Computed values

TaV3Si3Ge (Pm) by PBEsol → average distance from the V site to its 12 nearest neighbors 2.706 Å
ordered Zn<sub>0.25</sub>Cd<sub>0.75</sub>S (Amm2, no. 38), Ima2 atomic arrangement by PET-MAD-S 1.6 (machine-learned potential) → ΔE vs. P-43m order 11.05 meV/atom
W2CuAl5 (P4/mmm), -1.6% biaxial strain in the (110) plane by PBE → atomic volume 14.4 A^3/atom
Li<sub>5</sub>Ni<sub>3</sub>As<sub>4</sub>O<sub>16</sub> (Pm, no. 6) by PBE+U → formation energy per atom -1.84 eV atom⁻¹
IrCo (R-3m) by vdW-DF-cx (remark: not the ground state) → net spin moment 0.66 μ_B/atom
CrMnO4 (P21/m), -0.8% uniaxial strain along [001] by PBEsol → computed bandgap 0.00 eV
MoSi2-type Au2Al (I4/mmm) by LDA → mean density of states in a window of roughly ±0.2 eV centred on E<sub>F</sub> 0.239 states/eV per atom, average Fermi velocity 11.57 10⁵ m/s
face-centered cubic ruthenium by PBE → C44 250.0 GPa, Hill-averaged Poisson ratio 0.244, longitudinal sound speed in the polycrystalline material 6.796 km s⁻¹, v<sub>t</sub> (polycrystal) 3.954 km s⁻¹, θ<sub>D</sub> from elastic constants 544.4 K [experiment: Ru (hcp, P63/mmc): Poisson's ratio 0.25 (298 K, annealed), longitudinal speed of sound 6534 m/s, transverse speed of sound 3740 m/s; Ru (hexagonal, P63/mmc): Debye temperature 600 K (approximate)]
Mg2NCl (R-3m), +1.5% shear strain between [11-20] and [1-100] by LDA (remark: doubtful) → hole effective mass (harmonic mean over directions) 0.696 m_e
MoSSe, freestanding sheet by PBE (remark: doubtful) → ionisation energy 6.00 eV
Pb2SnTiO6 (R3m), +1% biaxial strain in the (0001) plane by PET-OMAD-S (machine-learned potential) → strain energy E<sub>s</sub> 2.356 meV/atom, average in-plane stress (σ<sub>xx</sub> + σ<sub>yy</sub>)/2 (tensile > 0) 2.840 GPa
PbGa4Te7 (P-3m1), -4.5% biaxial strain in the (0001) plane, other dimensions held by PBE+D3(BJ) → average nearest-neighbor distance ⟨d<sub>NN</sub>⟩ 2.780 Å, smallest first-neighbour distance of tellurium 2.706 Å, first-shell Te bond distance (max.) 3.127 Å
ordered W<sub>0.5</sub>Mo<sub>0.5</sub>SSe (Pm, no. 6), biaxially strained by +2% in the (001) plane by HSE06@PBE → computed minimum direct energy gap 1.400 eV [experiment: W0.5Mo0.5SSe (alloy, P63/mmc): optical gap 1.74 eV (nanostructure, UV-Vis absorbance)]
SnSi3O8 (C2) by SevenNet-0 (machine-learned potential) → atomic volume 16.5 A^3/atom
CdMnTe<sub>2</sub> (Pmmm, no. 47) by PBEsol → atomic volume 24.9 A^3/atom
Y<sub>3</sub>TlZnP<sub>4</sub> (P-43m, no. 215) by PBE → lowest optical phonon frequency at Γ (imaginary shown as negative) 50.84 cm-1, average ε<sub>∞</sub> 8.435
pyrochlore yttrium pyrogermanate (Fd-3m, no. 227), +2.4% [111] uniaxial strain, lateral dimensions fixed by r²SCAN → electron effective mass 0.33 m_e
CuPt-ordered InP<sub>0.5</sub>As<sub>0.5</sub>, biaxially strained by -1% in the (0001) plane by PBE → strain energy E<sub>s</sub> 2.025 meV/atom, average in-plane stress (σ<sub>xx</sub> + σ<sub>yy</sub>)/2 (tensile > 0) -1.180 GPa
CsCd<sub>13</sub> (Fm-3c, no. 226) by revPBE+D3 (remark: doubtful) → mean density of states in a window of roughly ±0.4 eV centred on E<sub>F</sub> 0.272 states/eV per atom
fcc platinum by revPBE → mean density of states in a window of roughly ±0.2 eV centred on E<sub>F</sub> 1.928 states/eV per atom, average Fermi velocity 3.996 10⁵ m/s
antimony selenide, freestanding sheet, under an in-plane biaxial strain of -2% by PBEsol+D3 → CBM depth below vacuum 4.19 eV
double perovskite barium indium niobate by PET-MAD-S 1.6 (machine-learned potential) → atomic volume 14.3 A^3/atom
CdPbPF (P-6m2, no. 187) by LDA → mean density of states in a window of roughly ±0.2 eV centred on E<sub>F</sub> 0.281 states/eV per atom, average Fermi velocity 6.513 10⁵ m/s
La<sub>4</sub>FeCuO<sub>8</sub> (Cmmm, no. 65), biaxially strained by +0.8% in the (010) plane by PBEsol → lattice parameter a 5.661 Å, unit-cell edge length b 12.44 Å, c-axis lattice parameter 5.662 Å, ρ<sub>calc</sub> 6.690 g cm⁻³, average nearest-neighbor distance ⟨d<sub>NN</sub>⟩ 2.175 Å, smallest first-neighbour distance of iron 1.890 Å